DFT results

| formula | symmetry | case | measured | method | remark | result |
|---|---|---|---|---|---|---|
| anti-ReO3 copper nitride | - | - | volume = 13.87 Å³/atom (diffraction) | vdW-DF2 | - | V/N 15.3 A^3/atom |
| L12 Mn3Ir | Pm-3m | - | - | vdW-DF-cx | - | V/N 12.0 A^3/atom |
| sodium peroxide | P-62m | - | volume = 12.40 Å³/atom (diffraction) | AM05 | - | V/N 12.6 A^3/atom |
| GdAl2 | Fd-3m | - | - | r2SCAN+D3 | - | V/N 20.1 A^3/atom |
| topaz-OH (Al2SiO4(OH)2) | Pnma | - | - | PBE0 | - | calculated smallest direct gap 8.27 eV |
| tetragonal magnesium fluoride | - | r2SCAN-optimized structure | band gap = 12.4 eV (reflectance) | r2SCAN0 | - | calculated band-gap energy 10.81 eV |
| rock-salt manganese(II) oxide | Fm-3m | - | - | vdW-DF2 | in its own antiferromagnetic order | net spin moment 0.00 μB/atom |
| MgCu2-type ZrV2 | - | - | volume = 17.01 Å³/atom (diffraction) | vdW-DF-cx | - | V/N 16.0 A^3/atom |
| filled skutterudite LaFe4Sb12 | - | - | - | HSE06+D3 | in its own antiferromagnetic order | net spin moment 0.00 μB/atom |
| La2ZrS5 | Pnma | - | - | LAK | - | ΔEf -2.26 eV per atom |
| Lu5Sn3 | P63/mcm | - | - | rev-vdW-DF2 | - | V/N 25.9 A^3/atom |
| CuV2S4 | Fd-3m | - | - | r²SCAN | - | cohesive energy 4.56 eV per atom |